CrTaTi (Imma)
functional: r2SCAN
nearest neighbours (Cr–Cr): 2.50 Å
nearest neighbours (Ta–Cr): 2.57 Å
nearest neighbours (Ti–Cr): 2.93 Å

Tl₃AsPo₃ (R3m)
functional: r2SCAN+rVV10
colour CIELAB (L*): 74
colour CIELAB (a*): -1
colour CIELAB (b*): -2
colour CIELAB (C*): 2

Zn₄Cu₂Ba₃ (P-6m2)
functional: r2SCAN
electrons per atom (filled shells, Ba 5p): 6.0
band centre from the Fermi level (filled shells, Ba 5p): -13.93 eV
electrons per atom (filled shells, Cu 3d): 9.9
band centre from the Fermi level (filled shells, Cu 3d): -2.82 eV
electrons per atom (filled shells, Zn 3d): 10
band centre from the Fermi level (filled shells, Zn 3d): -7.40 eV

HfSr₂S₄ (Pbam)
functional: r2SCAN with spin–orbit coupling
valence spin splitting: 0.00 meV
valence spin splitting coefficient α: 0.00 eV Å
conduction spin splitting: 0.00 meV
conduction spin splitting coefficient α: 0.00 eV Å

Ni₄CaBaSi₂ (P-6m2)
functional: r2SCAN
calculated band gap: 0.00 eV

PdBaO₃ (P6₃cm)
functional: r2SCAN
field gradient Vzz (Ba): 8.89 ×10²¹ V/m²
field gradient's asymmetry (Ba): 0.06
quadrupole coupling size (Ba): 50.7 MHz
highest NQR line (Ba): 25.4 MHz

ZrRbS₂F (P2₁/m)
functional: r2SCAN+rVV10
calculated least direct gap: 2.08 eV

SnIn₂Pt₉ (P4/mmm)
functional: r2SCAN
shear modulus: 71.1 GPa
Young's modulus: 193 GPa
Poisson ratio: 0.35
density: 18 g/cm³
hydrostatic bulk modulus: 220 GPa
universal anisotropy index: 0.14

Mg4Ir2In5 (P2/m)
functional: r2SCAN
interband ε2 (0.5 eV): 140
interband ε2 (0.75 eV): 77
interband ε2 (1 eV): 60
interband ε2 (1.25 eV): 39
interband ε2 (1.5 eV): 30
interband ε2 (2 eV): 22

C6H18Cl2MnN18O4 (P3)
functional: r2SCAN+rVV10
distance to the next valence band of its spin: 0.00 eV
distance to the valence top of the other spin: 1.28 eV

rhombohedral Bi₂Se₃ (R-3m)
functional: r2SCAN+rVV10
electron mass (in the ab plane): 0.13 m_e
electron mass (along c): 0.66 m_e
measured: electron mass = 0.19 m_e (rhombohedral tetradymite type, in the basal plane, ARPES), electron mass = 0.24 m_e (single crystal, along c, 60 K, photon-energy-dependent ARPES)

RuYAsO (P4/nmm)
functional: r2SCAN
mean Bader charge (Y): 2.14 e
mean Bader charge (Ru): -0.24 e
mean Bader charge (As): -0.47 e
mean Bader charge (O): -1.43 e

UGd₃O₄Br₄ (Amm2)
functional: r2SCAN+rVV10
electron effective mass: 42.00 electron masses

CrIr3 (P63/mmc)
functional: r2SCAN
states at Fermi level with spin-orbit coupling: 0.71 per eV per atom
cohesive energy with spin-orbit coupling: 5.87 eV/atom

K3Ba2UTe6 (C2/m)
functional: r2SCAN+rVV10 shifted to the HSE06 gap
refractive index at 589 nm (along b): 2.45
refractive index at 589 nm (at 33° from c): 2.41
refractive index at 589 nm (at 13° from a): 2.64

Zn₂La₂Ge (C2/m)
functional: r2SCAN
magnetic moment: 0.18 μB per atom